Calculated properties

CuPt₇ in Fm3̄m, No. 225 by rev-vdW-DF2 => formation energy -0.07 eV/atom
K2CdGeO4 in I-4 by vdW-DF-C09 => mean electron effective mass 0.39 m_e
C54-Si₂Ti by r2SCAN => volume 14.0 Å³/atom; vs experimental value: volume 14.14 Å³/atom (diffraction)
CoCsS₂ in Immm, No. 71, -2.4% [001] uniaxial strain by PBEsol => density of states within about 0.2 eV of the Fermi level 0.696 states/eV per atom, spin polarisation near the Fermi level -35.69 %, largest spin moment on one atom 0.466 μB, energy relative to the unstrained cell 1.185 meV/atom, uniaxial stress, positive in tension -0.555 GPa
F₄Ge in I4̄3m, No. 217 by LDA => calculated band gap 5.50 eV
Pd₂Ta₃Zn in P4mm, No. 99 by r2SCAN => volume 16.0 Å³/atom
AuCaSnZn₂ in I4mm, No. 107, at the lattice parameters of CaAuZn₂Ge by HSE06 (remark: without LO-TO splitting) => highest zone-center phonon frequency 212 cm-1
rutile (O₂Ti) by MS-B86bl => volume 10.7 Å³/atom; vs experimental value: volume 10.41 Å³/atom (diffraction)
Sr2Sc2Si2PN5 in P1 by PBEsol (remark: without LO-TO splitting) => highest zone-center phonon frequency 903 cm-1
Ba₄I₄SSe₃ in C2, No. 5 by PET-OMat-S (machine-learned potential) => transverse speed of sound in a polycrystal 1.264 km/s, elastic Debye temperature 122.7 K
Al₂C₂NbZr₃ in P3m1, No. 156 by PET-OMat-S (machine-learned potential) => bulk modulus 129 GPa
Al₄LaRhSi₂ in P4/mmm, No. 123 by HSE06 => density of states within about 0.2 eV of the Fermi level 0.214 states/eV per atom
F₆InNaTi in P312, No. 149 by r²SCAN+SOC => hole mass (harmonic mean over directions) 1.615 m_e
CdF₆NaRb₂ in Fm3̄m, No. 225 by HSE06 (remark: without LO-TO splitting) => highest zone-center phonon frequency 426 cm-1
MgScZr2N in P4/mmm by MS-PBEl => formation energy -0.74 eV/atom
HfMgNi₂ in Immm, No. 71 by r2SCAN => volume 14.6 Å³/atom